{"formula": "Nb3Sn", "sg": "Pm-3m", "xc": "PBE", "average volume per atom [Å³/atom]": 19, "experiment": "Nb3Sn (Pm-3n): volume 18.42 Å³/atom (diffraction)"}
{"formula": "L12 Au3Ni", "case": "at 6 GPa", "xc": "PET-OMat-S (machine-learned potential)", "average volume per atom [Å³/atom]": 16}
{"formula": "rhombohedral Sn2SSe", "sg": "R-3m", "xc": "LDA", "average volume per atom [Å³/atom]": 24}
{"formula": "rhombohedral calcium cyanamide", "sg": "R-3m", "xc": "r2SCAN", "average volume per atom [Å³/atom]": 15, "experiment": "volume 14.54 Å³/atom (diffraction)"}
{"formula": "zinc-blende cadmium oxide", "case": "under biaxial strain of -0.75% in the (001) plane", "xc": "PET-OMat-S (machine-learned potential)", "average volume per atom [Å³/atom]": 17, "experiment": "unstrained CdO (Fm-3m): volume 12.94 Å³/atom (diffraction)"}
{"formula": "monoclinic GeC3O8", "sg": "C2", "case": "+2% strain applied along the [100] axis", "xc": "PBEsol", "average volume per atom [Å³/atom]": 9}
{"formula": "h-BN", "sg": "P63/mmc", "case": "at 3 GPa", "xc": "LDA", "average volume per atom [Å³/atom]": 8, "experiment": "BN (P63/mmc) at ambient pressure: volume 9.04 Å³/atom (diffraction)"}
{"formula": "monoclinic W4S3Te5", "sg": "Pm", "xc": "rev-vdW-DF2", "average volume per atom [Å³/atom]": 24}